Computed values

| Compound | Symmetry | Case | Functional | Result | measured |
|---|---|---|---|---|---|
| (0001) t-Te surface | - | thickness t = 7.9 Å | DFT (PBEsol) | workfunction 5.0 eV | Te (hexagonal, P3121): work function = 4.95 eV |
| post-perovskite MgGeO3 | Cmcm | - | HSE06 hybrid DFT | theoretical maximum gap around the Fermi energy 4.714 eV; theoretical energy of the lowest unoccupied state relative to the highest occupied state 4.714 eV | MgGeO3 (Pbca): optical gap = 5.68 eV (polycrystal, 295 K, diffuse reflectance) |
| Cu2NiZnTe4 | I-42m | - | MS0 | electronic DOS in a window of about ±0.4 eV centered on the Fermi energy 0.669 states/eV per atom | - |
| MgAgP | F-43m, #216 | - | DFT (PBEsol) | modulus of rigidity (Hill average) 34.78 GPa; isotropic Young's modulus in the Voigt–Reuss–Hill (VRH) scheme 90.92 GPa; elastic constant C11 118.4 GPa; elastic constant C12 58.60 GPa; elastic constant C44 38.47 GPa; Poisson's ratio (Voigt–Reuss–Hill average) 0.307 | - |
| RhPd2Pt6 | Immm | - | HSE06 hybrid DFT | enthalpy of formation 0.0 eV/atom | - |
| Ti4NbGe3 | I4/mcm | (101) surface, 9.0 Å film | DFT (PBEsol) | workfunction 3.9 eV | - |
| Pd5Au2Te | I4/mmm | - | HSE06 hybrid DFT | theoretical band gap 0.0 eV | - |
| ZrTaNb6 | Amm2, #38 | - | HSE06 hybrid DFT | theoretical band gap 0.0 eV | - |
| (100) Sc5PSe4 surface | I4/m, #87 | thickness t = 8.5 Å | r2SCAN meta-GGA | mean nearest-neighbour distance 2.579 angstrom; slab thickness between the outermost nuclei 7.995 angstrom; separation of the closest pair of atoms 2.511 angstrom | - |
| Fe2Ni10AsP | I4/mmm | - | r2SCAN meta-GGA | magnetic moment 0.7 μB/atom | - |
| Sr2CaPt8Pd | C2/m | neutral Pt vacancy (7-fold site), 36-atom cell | r2SCAN meta-GGA | electronic DOS in a window of about ±0.4 eV centered on the Fermi energy 0.572 states/eV per atom | - |
| (110) Li2SiO3 surface | Cmc21, #36 | thickness t = 4.7 Å | SevenNet-l3i5 (machine-learned potential) | surface energy γ 0.9 J m-2 | - |
| (010) K5AuCl4 surface | C2/m, #12 | thickness t = 6.7 Å | HSE06 hybrid DFT | ionization potential 4.9 eV | - |
| SrRh4Si3 | P4/mmm | neutral Sr interstitial, 32-atom cell | DFT-LDA | electronic DOS in a window of about ±0.4 eV centered on the Fermi energy 0.411 states/eV per atom | - |
| (010) TaW2Mo surface | Immm, #71 | thickness t = 4.5 Å | PET-OMat-S (machine-learned potential) | surface energy γ 2.8 J m-2 | - |
| (100) Rb2NaLaF6 surface | I4/m, #87 | thickness t = 6.3 Å | HSE06 hybrid DFT | theoretical band gap 7.3 eV | - |